Ni3Al4 (R-3m, no. 166) was studied in PET-OMat-S (machine-learned potential), where its incompressibility equals 123 GPa.

Na4MnFeCl8 (P2/m, no. 10) was studied in MACE-MPA-0 (machine-learned potential), where its incompressibility equals 21 GPa.

ordered TiSi0.5Ge0.5 (P-6m2, no. 187) was studied in PBEsol, where its incompressibility equals 117 GPa.

CaMgCr4O8 (F-43m, no. 216) was studied in rigid-ion Morse (force field) (remark: not the ground state), where its incompressibility equals 172 GPa.

TaNbTe8 (P422) was studied in PBE, where its incompressibility equals 33 GPa.

Within PET-MAD-S 1.6 (machine-learned potential), Ga4Al4Sb7As (R3m, no. 160) is found to have an incompressibility of 52 GPa.

Within PBEsol, Al4PAs2Sb (R3m, no. 160) is found to have an incompressibility of 69 GPa.

Mg2In3GaO8 (R-3m, no. 166) was studied in SevenNet-l3i5 (machine-learned potential), where its incompressibility equals 137 GPa.

Within PBE, TaRu2Al (P4/mmm, no. 123) is found to have an incompressibility of 230 GPa.

Within PBEsol+D3, zinc-blende ZnO is found to have an incompressibility of 131 GPa. When ZnO (wurtzite, P63mc) is measured, the bulk modulus is 142.6 GPa (x-ray diffraction under pressure).

Within PBEsol, Ge2TeSe (Pm) is found to have an incompressibility of 45 GPa. Measurements on Ge2TeSe (alloy, R3m) find a bulk modulus of 43 GPa (synchrotron powder XRD in a diamond anvil cell).

ordered FeTe0.5Se1.5 (Pm, no. 6) was studied in PET-OMat-S (machine-learned potential), where its incompressibility equals 128 GPa.